Computed values

formula  space group  method  result  expt.
CsZnInSe3  Cmcm  an optimally tuned hybrid (PBE-based, with a spin-orbit correction)  calculated difference between the minimum direct gap and the fundamental gap with the optimally tuned hybrid functional 0.01 eV  -
orthorhombic DyFeO3  -  r2SCAN  formation enthalpy -2.84 eV atom⁻¹  formation enthalpy -1370 kJ/mol (298.15 K, solid-state electrochemical cells and DSC)